Calculations on Fe₂Cs₄S₅ (Cm) with r2SCAN meta-GGA (remark: not the ground state) yield a highest spin moment of any atom of 3.345 Bohr magnetons. With DFT (PBE), we obtain for Ta2O5 (Cmmm) (started as Cmmm) a softest optical mode frequency at q = 0 (negative if unstable) of -37.79 cm^-1 and a direction-averaged optical dielectric constant of 5.354. Experimentally, Ta2O5 (phase not stated) has an electronic permittivity of 4.84 (from refractive index squared). With EAM (force field), we obtain for W₅Ta₃ (Pmmm) a softest optical mode frequency at q = 0 (negative if unstable) of 75.70 cm^-1. Calculations on a 2D sheet of ordered W₀.₅Mo₀.₅Se₂ (+1% biaxial strain in its plane) with DFT (PBE) yield an E_vac − E_VBM of 5.27 eV. Calculations on As₂GaAlN₄ (P3m1) with HSEsol (remark: doubtful: the step to a band edge, which was taken from another method's bands, may not hold here) yield a calculated minimum direct energy gap of 0.780 eV. With PBE+D3(BJ), we obtain for MgZn3O4 (P3m1) (-3% biaxial strain in the (0001) plane) a calculated band-gap energy of 1.09 eV. Experimentally, MgZn3O4 (alloy, P63mc) has a band gap of 3.83 eV (film, optical absorption). With SevenNet-0 (machine-learned potential), we obtain for W4MoN5 (P-6m2) (+2% biaxial strain in the (0001) plane) a mean atomic volume of 10.7 A^3/atom. With DFT (PBE), we obtain for ordered GaP₀.₂As₀.₈ (R3m) a calculated band-gap energy of 0.63 eV. Measurements on GaP0.2As0.8 (alloy, F-43m) find a band gap of 1.67 eV (polycrystal, 1e+17 carriers per cm³, 300 K, direct, electroreflectance). With rigid-ion Morse (force field), we obtain for MnSnO3 (R3c) a polycrystalline shear modulus in the Voigt-Reuss-Hill approximation of 90.31 GPa, a Hill-averaged Young's modulus of 229.4 GPa, a ν (Hill average) of 0.270, an aggregate compressional wave velocity VP of 6.784 km s⁻¹, a polycrystalline transverse sound velocity of 3.806 km s⁻¹ and a Debye temperature (elastic) of 553.8 K. With DFT-LDA, we obtain for wurtzite AlAs (+0.75% uniaxial strain along [1-100]) a strain averaged over the two transverse directions of -0.188 %. With PBE+D3(BJ), we obtain for alpha-cristobalite SiO₂ a mean atomic volume of 13.8 A^3/atom. As measured, it has a volume of 14.40 Å³/atom (338 K, diffraction). With DFT-LDA, we obtain for NiFe (R-3m) a mean atomic volume of 10.3 A^3/atom. Experiment gives NiFe (P4/mmm) a volume of 11.49 Å³/atom (diffraction). Calculations on Cs2Tl2Br3Cl3 (Fmm2) with r2SCAN meta-GGA yield a longest Cl–X distance (X = first-shell neighbor) of 2.978 Å. With DFT (PBE), we obtain for β-Si3N4 (P63/m) (+2.4% uniaxial strain along [0001]) a strain averaged over the two transverse directions of -0.433 %. With DFT (PBE), we obtain for AlGaLu₂O₆ (R3) (on the lattice of In2GaAlO6) a softest optical mode frequency at q = 0 (negative if unstable) of 123.6 cm^-1. Calculations on Sr2TiSnO6 (I4/m) (-4.5% biaxial strain in the (100) plane, other dimensions held) with optB88-vdW yield a calculated band-gap energy of 3.39 eV.